DFT results

Calculations on Ta₂IrAl₃ in P6₃/mmc, hexagonal with mBEEF yield a volume of 14.9 A^3/atom.

Calculations on WC-type ZrSe in P-6m2, hexagonal with rev-vdW-DF2 yield a volume of 19.9 A^3/atom.

Calculations on GeTiO₄ in Cmmm, orthorhombic with rigid-ion Morse (force field) yield a volume of 9.9 A^3/atom.

Calculations on VNb2C2 in R-3m with vdW-DF-cx yield a volume of 11.8 A^3/atom.

With DFT-PBEsol, we obtain for LaZnAl in Imm2, orthorhombic (-2% (001) biaxial strain) a volume of 21.7 A^3/atom.

Calculations on arsenic (As) in P-3m1, trigonal with optPBE-vdW yield a volume of 26.8 A^3/atom. Measurements on As (R-3m) find a volume of 21.30 Å³/atom (4 K, diffraction).

Calculations on CaCd₂ZnSe₄ in R3m, rhombohedral (pressure: 4 GPa) with hybrid DFT (HSE06) yield a volume of 26.9 A^3/atom.

With HSE06+D3(BJ), we obtain for La₂SeF₂Cl₂ in R-3m, rhombohedral a volume of 21.7 A^3/atom.